DFT results

formula	space group	case	method	remark	result	observed
C₆H₅IN₂	P1̄, No. 2	-	PET-MAD-S 1.6+D3(BJ) (machine-learned potential)	-	bulk modulus B_0 12 GPa	-
ordered LiAl₀.₅Ga₀.₅Se₂	I4̄, No. 82	-	PET-OMAD-S (machine-learned potential)	without LO-TO splitting	highest optical phonon frequency at Γ 359 cm^-1	-
MoTa	C2/m, No. 12	-	r2SCAN+SOC	-	formation energy from the elements -0.17 eV/atom	-
FeNaH₃	P6₃/mmc, No. 194	90° spin-spiral state	AM05	-	maximum local spin moment 0.989 Bohr magnetons	-
Mg2CdHg3O6	C2/m	-	DFT-HSE06	-	calculated E_gap 2.92 eV	-
Mo₆Ta	Fmmm, No. 69	-	DFT-r2SCAN	-	average volume per atom 15.9 Å3/atom	-
Zn₂Mn₂HgSTe₄	P1, No. 1	-	DFT-PBEsol	-	maximum local spin moment 4.221 Bohr magnetons	-
niobium monoboride (NbB)	Pnma, No. 62	-	HISS	-	average volume per atom 11.2 Å3/atom	NbB (Cmcm): volume = 11.39 Å³/atom (diffraction)
Hf3ZrO2Te2	P3m1	-	MACE-MPA-0 (machine-learned potential)	-	lowest q = 0 optical phonon frequency ν_opt (minus sign if imaginary) 47.42 cm^-1	-
Co₂MoHfSi₄	Pmmm, No. 47	-	DFT-HSE06	-	bulk modulus B_0 185 GPa	-
FeMn₃Y₂Si₄	P4̄m2, No. 115	-	PET-OMat-S (machine-learned potential)	without LO-TO splitting	highest optical phonon frequency at Γ 401 cm^-1	-
TaHf	Pm3̄m, No. 221	biaxially strained by -0.75% in the (001) plane	DFT (LDA)	-	N(E) within ~0.2 eV of E_F 1.707 states/eV per atom; mean Fermi speed 4.666 10⁵ m/s; strain-induced change in total energy 0.931 meV per atom; avg. in-plane stress (+ = tension) -0.918 GPa	-
MoVPtS₆	Cm, No. 8	under an applied pressure of 4 GPa	DFT-HSE06	-	calculated E_gap 0.00 eV	-
Si2GeC3	Cm	-1.6% biaxial strain in the (100) plane	GFN1-xTB (tight binding)	-	hole effective mass (harmonic mean over directions) 0.985 m₀	-
CuMg₂	P3̄m1, No. 164	-	DFT-r2SCAN	-	ρ 3.393 g/cm3; average nearest-neighbor distance 2.733 angstrom; lattice parameter along the a axis 3.027 angstrom; unit-cell parameter c 13.83 angstrom; mean bond length between the Mg site and its 12 nearest neighbours 3.043 angstrom	-
Ga₃Co₄Nb	I4/mmm, No. 139	-	WC	-	total magnetic moment per atom 0.28 μ_B/atom	-
SrY2Te4	P2/m	-	DFT-PBEsol	-	average volume per atom 35.3 Å3/atom	-
ordered Zr₀.₅Ti₀.₅Se₂	P2/m, No. 10	uniaxially strained by -3% along [010], zero transverse strain	PBEsol+DMFT	-	max. long-lived d moment (PM state) 0.062 Bohr magnetons; largest instantaneous d-shell magnetic moment 1.467 Bohr magnetons; ratio of the quasiparticle effective mass to the band mass 1.064	-
ZnLi₃Ir₈Ge₄	I4/mmm, No. 139	at the lattice parameters of Co₈Li₃ZnGe₄	MACE-MPA-0 (machine-learned potential)	-	bulk modulus B_0 402 GPa	-
PdRhO₂	R3̄m, No. 166	under uniaxial strain of -2.4% in the [0001] direction	DFT-r2SCAN	-	lattice parameter along the a axis 3.073 angstrom; unit-cell parameter c 17.67 angstrom; ρ 8.320 g/cm3; average nearest-neighbor distance 1.984 angstrom; minimum first-shell coordination distance d_min of Pd 1.971 angstrom; longest Pd bond length in the first coordination shell 1.971 angstrom	unstrained PdRhO2 (R-3m): a = 3.024, c = 18.096 Å (295 K, powder X-ray diffraction)
BeMg₅SSe₅	R3, No. 146	-	DFT-r2SCAN	-	average volume per atom 23.9 Å3/atom	-
ordered Cd₀.₂₅Hg₀.₇₅Te	Pmn2₁, No. 31	biaxially strained by -2.25% in the (001) plane	M06-SX	-	calculated min. direct gap 0.450 eV	-
MnIr₄	C2/m, No. 12	under an applied pressure of 4 GPa	DFT-PBEsol	-	average volume per atom 13.4 Å3/atom	-
CoAu3In4	P-3m1	-	PET-OMat-S (machine-learned potential)	-	average volume per atom 21.9 Å3/atom	-
WGa12	Im-3	-	DFT-HSE06	-	calculated E_gap 0.00 eV	-
mercury tungstate (HgWO₄)	I4₁/a, No. 88	-	SevenNet-l3i5 (machine-learned potential)	-	C11 107.8 GPa; C12 101.7 GPa; C13 64.85 GPa; C33 63.48 GPa; C44 -8.53 GPa	-
ordered Zr₀.₅Ti₁.₅CSe	P3m1, No. 156	-	PET-OMat-S (machine-learned potential)	-	lowest q = 0 optical phonon frequency ν_opt (minus sign if imaginary) 114.7 cm^-1	-
Ag₂USi₂	I4/mmm, No. 139	-	MACE-MPA-0 (machine-learned potential)	-	G_Hill 48.67 GPa; VRH-averaged elastic modulus E 127.0 GPa; max. Γ phonon freq. (computed cell) 464.3 cm^-1; polycrystalline Poisson's ratio ν (Hill average) 0.305; v_L (polycrystal) 4.351 km s⁻¹; polycrystalline transverse sound velocity 2.305 km s⁻¹	-
LiRb₂AsF₆	Fm3̄m, No. 225	-	DFT-HSE06	-	lattice parameter along the a axis 8.435 angstrom; ρ 4.060 g/cm3; average nearest-neighbor distance 2.255 angstrom; minimum first-shell coordination distance d_min of As 2.061 angstrom; longest As bond length in the first coordination shell 2.061 angstrom	-
strontium iron niobate (Sr₂FeNbO₆)	C2/m, No. 12	under uniaxial strain of -1.2% in the [010] direction	r2SCAN+rVV10	not the ground state	maximum local spin moment 4.056 Bohr magnetons; strain-induced change in total energy 1.397 meV per atom; tension-positive uniaxial stress -3.035 GPa	-
Al₅In₂P₅Sb₂	R3m, No. 160	-	DFT-HSE06	-	average volume per atom 24.3 Å3/atom	-
CrNb₃C₂N₂	P3m1, No. 156	without spin polarization	DFT-PBEsol	-	lattice parameter along the a axis 2.957 angstrom; unit-cell parameter c 10.62 angstrom; ρ 7.904 g/cm3; average nearest-neighbor distance 2.131 angstrom	-